Calculated properties

DFT-r2SCAN gives Mg3Rh4Cu (Pmmm) an atomic volume of 14.2 Å³/atom. DFT-r2SCAN gives Sr2PtZn (Amm2) an atomic volume of 28.6 Å³/atom. DFT-r2SCAN predicts that Ta3NiRu2 (Cmmm) has an atomic volume of 15.2 Å³/atom. DFT-r2SCAN gives La2RuAgN (P4/mmm) an atomic volume of 21.5 Å³/atom. DFT-r2SCAN predicts that Y(TeO3)Br (Pnma) has an atomic volume of 20.4 Å³/atom. DFT-r2SCAN gives Gd3BiRh4O14 (R-3m) an atomic volume of 12.1 Å³/atom. r2SCAN+rVV10 gives C4H10TeS2Br4 (P1) an atomic volume of 15.7 Å³/atom. Experiment gives it a volume of 15.81 Å³/atom (120 K, diffraction). DFT-r2SCAN predicts that LiBrF4 (I-4) has an atomic volume of 15.1 Å³/atom.